DFT results

## orthorhombic PbMgRbCs (Ama2)
PET-MAD-S 1.6 (machine-learned potential) results
remark: without LO-TO splitting
highest phonon wavenumber at q = 0 (without LO–TO splitting): 276 cm⁻¹

## monoclinic NbLu<sub>2</sub>LiO<sub>6</sub> (P2<sub>1</sub>/c), -1.6% isotropic strain within the (010) plane
hybrid DFT (HSE06) results
volume: 11.4 Å³/atom

## C24H10F24N10Ir2 (P-1)
r2SCAN+rVV10 results
E<sub>form</sub>: -0.79 eV per atom

## monoclinic C<sub>16</sub>H<sub>8</sub>F<sub>2</sub>N<sub>2</sub>O<sub>2</sub> (P2<sub>1</sub>/c)
rVV10 results
volume: 9.8 Å³/atom
observed: volume 10.15 Å³/atom (100 K, diffraction)

## PdRuF6 (P3)
DFT-PBEsol results
D<sub>calc</sub>: 5.136 g/cc
average nearest-neighbor distance ⟨d<sub>NN</sub>⟩: 1.957 Å
lattice parameter a: 5.059 Å
unit-cell edge length c: 14.07 Å

## ZnSb4Te7 (P-3m1)
r2SCAN+rVV10 results
volume: 31.2 Å³/atom

## monoclinic Bi<sub>2</sub>PbTe<sub>2</sub>Se<sub>2</sub> (P2/m), [100] axis strained uniaxially by +3%
revTPSS results
effective mass of electrons: 0.15 mₑ

## orthorhombic PtNiNb<sub>5</sub>Ti (Pmm2)
BEEF-vdW results
remark: doubtful: it includes the strain energy of another functional's geometry
E<sub>form</sub>: -0.27 eV per atom

## tetragonal BaRb<sub>2</sub>SiSe<sub>4</sub> (I-42m)
hybrid DFT (HSE06) results
D<sub>calc</sub>: 3.666 g/cc
average nearest-neighbor distance ⟨d<sub>NN</sub>⟩: 2.670 Å
lattice parameter a: 8.678 Å
unit-cell edge length c: 7.846 Å
average nearest-neighbor distance at the 4-coordinate Rb site: 3.357 Å

## zinc-blende MgTe, [111] axis strained uniaxially by -4.5%
DFT (r2SCAN) results
volume: 33.0 Å³/atom
observed: unstrained MgTe (P63mc): volume 32.42 Å³/atom (diffraction)

## tetragonal Cr<sub>7</sub>Ge (I4/mmm)
DFT-PBEsol results
remark: doubtful
total magnetic moment per atom: 0.19 μB per atom

## tetragonal ordered Sr<sub>0.5</sub>Ca<sub>0.5</sub>Se<sub>2</sub> (P4/nbm)
revTPSS results
harmonic mean of the directional hole effective masses: 0.426 mₑ
median optical transition energy: 4.613 eV

## tetragonal Al<sub>4</sub>Co<sub>5</sub> (I4/mmm)
DFT (r2SCAN) results
remark: doubtful: the cells may be in different spin or electronic states, so their differences needn't come from the stated change
total magnetic moment per atom: 0.72 μB per atom

## IrRuO3 (Pm-3m)
rev-vdW-DF2 results
remark: doubtful
near-Fermi-level density of states (DOS, window half-width ≈ 0.2 eV): 1.197 states/eV per atom
max. atomic spin moment m<sub>s</sub>: 0.000 μB

## monoclinic GaSiTe<sub>3</sub> (C2/m)
r2SCAN+D3(BJ) results
volume: 29.3 Å³/atom

## trigonal MnAcTeO<sub>6</sub> (P-31m)
hybrid DFT (HSE06) results
remark: not the ground state
max. atomic spin moment m<sub>s</sub>: 3.074 μB

## Cs2ZnSnTeSe3 (Cm)
optB88-vdW results
remark: doubtful: it includes the strain energy of another functional's geometry
E<sub>form</sub>: -0.90 eV per atom

## cubic W<sub>2</sub>MoTa (Fm-3m)
vdW-DF2 results
E<sub>form</sub>: -0.07 eV per atom

## orthorhombic CdCu<sub>2</sub>GeS<sub>2</sub>Te<sub>2</sub> (Fmm2), [001] axis strained uniaxially by -0.75%
SOGGA results
volume: 23.0 Å³/atom

## cubic ordered Sn<sub>0.5</sub>Si<sub>2.5</sub>N<sub>4</sub> (F-43m)
DFT (r2SCAN) results
volume: 9.0 Å³/atom

## rhombohedral FeLa<sub>2</sub>LiO<sub>6</sub> (R-3), -3% isotropic strain within the (11-20) plane
PBEsol+SOC results
remark: not the ground state
max. atomic spin moment m<sub>s</sub>: 2.244 μB
magnitude of the largest atomic orbital magnetic moment: 0.002 μB

## rhombohedral Ni<sub>2</sub>TiHfSi<sub>2</sub> (R3m), -1% isotropic strain within the (0001) plane
DFT (r2SCAN) results
volume: 14.8 Å³/atom

## CsCl-type RuTi, [111] axis strained uniaxially by -1%
DFT (r2SCAN) results
reflectance at 589 nm: 59.49 %
n(589 nm): 5.701
k (589 nm): 3.375
n(193 nm): 0.852
k (193 nm): 2.882

## Sc6S (P-31m)
DFT (LDA) results
near-Fermi-level density of states (DOS, window half-width ≈ 0.2 eV): 1.397 states/eV per atom

## rhombohedral GeBi<sub>2</sub>Se<sub>2</sub>Te<sub>2</sub> (R-3m), under 4 GPa
DFT-PBEsol results
volume: 25.5 Å³/atom

## hexagonal WSe<sub>2</sub> (P-6m2)
DFT (LDA) results
harmonic mean of the directional hole effective masses: 0.985 mₑ
observed: WSe2 (monolayer, P63/mmc): hole mass 0.45 m_e (monolayer, temperature dependence of Shubnikov-de Haas oscillation amplitude)

## HgI (I4/mmm), -3% biaxial strain in the (001) plane, other dimensions held
GW (G0W0@r2SCAN) results
theoretical minimum direct band gap: 2.995 eV

## monoclinic AlBNP (C2/m), under 15 GPa
vdW-DF2 results
harmonic mean of the directional hole effective masses: 0.672 mₑ

## tetragonal Mn<sub>2</sub>NbTi (P4/mmm)
DFT-PBEsol results
near-Fermi-level density of states (DOS, window half-width ≈ 0.2 eV): 0.763 states/eV per atom
DOS spin polarization near E<sub>F</sub>: -8.87 %
max. atomic spin moment m<sub>s</sub>: 0.280 μB

## rhombohedral InAgSe<sub>2</sub> (R-3m)
PET-MAD-S 1.6 (machine-learned potential) results
volume: 22.5 Å³/atom
observed: InAgSe2 (I-42d): volume 27.27 Å³/atom (diffraction)

## monoclinic BeAs<sub>2</sub> (C2/c), -0.8% isotropic strain within the (001) plane
DFT-PBEsol results
remark: doubtful: the gap is so narrow that the bands may be inverted
harmonic mean of the directional hole effective masses: 0.160 mₑ

## Ru2CuAl6 (C2/m), at 5 GPa
DFT-PBEsol results
volume: 13.4 Å³/atom